Cd2HgS3 (P3m1), -1% biaxial strain in the (0001) plane; PET-OMAD-S (machine-learned potential); volume: 24.7 Å3/atom
hexagonal La2O2S (#164); SevenNet-0 (machine-learned potential); volume: 19.9 Å3/atom; vs experimental value: volume 19.70 Å³/atom (diffraction)
Ga4As3Sb (#38); PBEsol; volume: 24.1 Å3/atom
In2GaAl2P5 (#160), under uniaxial strain of +2.4% in the [1-100] direction; GFN1-xTB (tight binding); volume: 23.6 Å3/atom
OsRuB4 (#25); r2SCAN; volume: 9.1 Å3/atom
MgZn3O4 (Cm), +4.5% biaxial strain in the (001) plane; rigid-ion Morse (force field); volume: 12.1 Å3/atom
FeCoB2 (#119), under uniaxial strain of -1% in the [100] direction; PET-OMat-S (machine-learned potential); volume: 7.9 Å3/atom
GaBAs2 (R3m), -1% biaxial strain in the (10-10) plane; CHGNet 0.3.0 (machine-learned potential); volume: 18.0 Å3/atom
B20 NiSi (#198), under uniaxial strain of -1% in the [001] direction; PET-OMat-S (machine-learned potential); volume: 11.4 Å3/atom; vs experimental value: unstrained NiSi (Pnma): volume 12.09 Å³/atom (diffraction)
Ge3C (#156); GFN1-xTB (tight binding); volume: 19.4 Å3/atom
GeSiCSn (#25), at a pressure of 16 GPa; r2SCAN; volume: 15.9 Å3/atom
NaPb2O6I (#225); MACE-MPA-0 (machine-learned potential); volume: 14.2 Å3/atom